Simulation summary

Sc2TeSe2 [Immm] by r²SCAN+rVV10 => frequency-pressure slope of the highest phonon mode 4.1 cm-1/GPa, γi of the highest-frequency mode 0.74, smallest Gruneisen parameter of phonon modes at 50 cm-1 and above 0.5, B 46 GPa
Fe6Ge2Si [P-62m, No. 189] by r²SCAN => frequency-pressure slope of the highest phonon mode 3.0 cm-1/GPa, γi of the highest-frequency mode 1.16, smallest Gruneisen parameter of phonon modes at 50 cm-1 and above 1.0, B 172 GPa
Ba3CrN3 [P6_3/m, No. 176] by r²SCAN => frequency-pressure slope of the highest phonon mode 2.3 cm-1/GPa, γi of the highest-frequency mode 0.08, smallest Gruneisen parameter of phonon modes at 50 cm-1 and above -0.05, B 28 GPa
SrTaO3 [Pnma, No. 62] by r²SCAN => frequency-pressure slope of the highest phonon mode 6.0 cm-1/GPa, γi of the highest-frequency mode 1.44, B 185 GPa
BaPdSi3 [I4mm, No. 107] by r²SCAN => frequency-pressure slope of the highest phonon mode 5.4 cm-1/GPa, γi of the highest-frequency mode 1.28, smallest Gruneisen parameter of phonon modes at 50 cm-1 and above 1.26, B 81 GPa
Bi2OS2 [P4/nmm, No. 129] by r²SCAN+rVV10 => frequency-pressure slope of the highest phonon mode 4.6 cm-1/GPa, γi of the highest-frequency mode 0.64, smallest Gruneisen parameter of phonon modes at 50 cm-1 and above 0.5, B 67 GPa
beta-distrontium silicate [P2_1/c, No. 14] by r²SCAN => frequency-pressure slope of the highest phonon mode 5.8 cm-1/GPa, γi of the highest-frequency mode 0.55, smallest Gruneisen parameter of phonon modes at 50 cm-1 and above 0.2, B 91 GPa
K5La4Si4O16F [I-4, No. 82] by r²SCAN => frequency-pressure slope of the highest phonon mode 7.0 cm-1/GPa, γi of the highest-frequency mode 0.68, smallest Gruneisen parameter of phonon modes at 50 cm-1 and above -3.5, B 92 GPa
hcp Re [P63/mmc] by r²SCAN => frequency-pressure slope of the highest phonon mode 0.6 cm-1/GPa, γi of the highest-frequency mode 2.10, smallest Gruneisen parameter of phonon modes at 50 cm-1 and above 2.1, B 389 GPa [measured: bulk modulus = 370 GPa]
CaZn3O4 [Cm, No. 8] by r²SCAN => frequency-pressure slope of the highest phonon mode 4.3 cm-1/GPa, γi of the highest-frequency mode 0.96, smallest Gruneisen parameter of phonon modes at 50 cm-1 and above -2.5, B 123 GPa
L21 Co2MnGa by r²SCAN => frequency-pressure slope of the highest phonon mode 2.5 cm-1/GPa, γi of the highest-frequency mode 1.67, smallest Gruneisen parameter of phonon modes at 50 cm-1 and above 1.67, B 188 GPa
AgInSeS [Cc, No. 9] by r²SCAN+rVV10 => frequency-pressure slope of the highest phonon mode 8.4 cm-1/GPa, γi of the highest-frequency mode 1.36, smallest Gruneisen parameter of phonon modes at 50 cm-1 and above -0.7, B 51 GPa
titanium monosilicide [Cmcm, No. 63] by r²SCAN => frequency-pressure slope of the highest phonon mode 5.1 cm-1/GPa, γi of the highest-frequency mode 1.68, smallest Gruneisen parameter of phonon modes at 50 cm-1 and above 1.36, B 153 GPa
LuAG (lutetium aluminium garnet) by r²SCAN => frequency-pressure slope of the highest phonon mode 4.7 cm-1/GPa, γi of the highest-frequency mode 1.04, smallest Gruneisen parameter of phonon modes at 50 cm-1 and above 0.62, B 194 GPa [measured: bulk modulus = 189 GPa (single crystal, from single-crystal elastic constants)]
lanthanum silver oxysulfide [P4/nmm, No. 129] by r²SCAN => frequency-pressure slope of the highest phonon mode 3.5 cm-1/GPa, γi of the highest-frequency mode 0.58, smallest Gruneisen parameter of phonon modes at 50 cm-1 and above 0.58, B 77 GPa
Ag2ZnIn2S5 [Cm] by r²SCAN => frequency-pressure slope of the highest phonon mode 6.4 cm-1/GPa, γi of the highest-frequency mode 1.13, smallest Gruneisen parameter of phonon modes at 50 cm-1 and above -1.0, B 62 GPa
PtSe [P42/mmc] by r²SCAN => frequency-pressure slope of the highest phonon mode 3.4 cm-1/GPa, γi of the highest-frequency mode 1.29, smallest Gruneisen parameter of phonon modes at 50 cm-1 and above 0.4, B 110 GPa
SrCa(O2)2 [C2, No. 5] by r²SCAN => frequency-pressure slope of the highest phonon mode 5.9 cm-1/GPa, γi of the highest-frequency mode 0.56, smallest Gruneisen parameter of phonon modes at 50 cm-1 and above 0.54, B 84 GPa
TlF3 [Pnma] by r²SCAN => frequency-pressure slope of the highest phonon mode 3.5 cm-1/GPa, γi of the highest-frequency mode 0.45, smallest Gruneisen parameter of phonon modes at 50 cm-1 and above -1.2, B 65 GPa
NiAs-type MnSb [P63/mmc] by r²SCAN => frequency-pressure slope of the highest phonon mode 7.1 cm-1/GPa, γi of the highest-frequency mode 1.60, smallest Gruneisen parameter of phonon modes at 50 cm-1 and above 1.5, B 53 GPa
Al2SbAs [P-4m2, No. 115] by r²SCAN+rVV10 => frequency-pressure slope of the highest phonon mode 5.3 cm-1/GPa, γi of the highest-frequency mode 0.95, smallest Gruneisen parameter of phonon modes at 50 cm-1 and above -1.6, B 66 GPa
EuOs2P2 [I4/mmm, No. 139] by r²SCAN => frequency-pressure slope of the highest phonon mode 0.6 cm-1/GPa, γi of the highest-frequency mode 0.10, smallest Gruneisen parameter of phonon modes at 50 cm-1 and above -0.6, B 67 GPa
SbSe2 [C2/m, No. 12] by r²SCAN+rVV10 => frequency-pressure slope of the highest phonon mode 0.7 cm-1/GPa, γi of the highest-frequency mode 0.06, smallest Gruneisen parameter of phonon modes at 50 cm-1 and above -0.2, B 23 GPa
AgGaTeS [Cc] by r²SCAN+rVV10 => frequency-pressure slope of the highest phonon mode 8.9 cm-1/GPa, γi of the highest-frequency mode 1.55, smallest Gruneisen parameter of phonon modes at 50 cm-1 and above 0.1, B 58 GPa
SrSc2F8 [C2/m] by r²SCAN => frequency-pressure slope of the highest phonon mode 4.5 cm-1/GPa, γi of the highest-frequency mode 0.99, smallest Gruneisen parameter of phonon modes at 50 cm-1 and above 0.56, B 110 GPa
lead zirconate titanate 50/50 [P4mm, No. 99] by r²SCAN => frequency-pressure slope of the highest phonon mode 6.2 cm-1/GPa, γi of the highest-frequency mode 0.77, B 96 GPa [measured: PbZr0.5Ti0.5O3 (alloy): bulk modulus = 76 GPa (ceramic, sample possibly porous)]
magnesium indium selenide [R-3m, No. 166] by r²SCAN+rVV10 => frequency-pressure slope of the highest phonon mode 4.9 cm-1/GPa, γi of the highest-frequency mode 0.59, smallest Gruneisen parameter of phonon modes at 50 cm-1 and above 0.5, B 33 GPa
AgCr2S4 [Fd-3m, No. 227] by r²SCAN => frequency-pressure slope of the highest phonon mode 6.6 cm-1/GPa, γi of the highest-frequency mode 1.54, smallest Gruneisen parameter of phonon modes at 50 cm-1 and above -0.2, B 87 GPa
perovskite sodium nickel trifluoride by r²SCAN+U => frequency-pressure slope of the highest phonon mode 6.0 cm-1/GPa, γi of the highest-frequency mode 0.93, smallest Gruneisen parameter of phonon modes at 50 cm-1 and above -0.1, B 82 GPa
CuGa3P2Se2 [P-4m2] by r²SCAN => frequency-pressure slope of the highest phonon mode 5.1 cm-1/GPa, γi of the highest-frequency mode 1.07, smallest Gruneisen parameter of phonon modes at 50 cm-1 and above -0.7, B 78 GPa
Ca4GeN4 [P21/c] by r²SCAN => frequency-pressure slope of the highest phonon mode 7.5 cm-1/GPa, γi of the highest-frequency mode 0.99, smallest Gruneisen parameter of phonon modes at 50 cm-1 and above 0.6, B 90 GPa
BaNiGe [Pnma] by r²SCAN => frequency-pressure slope of the highest phonon mode 5.6 cm-1/GPa, γi of the highest-frequency mode 0.80, smallest Gruneisen parameter of phonon modes at 50 cm-1 and above -0.2, B 45 GPa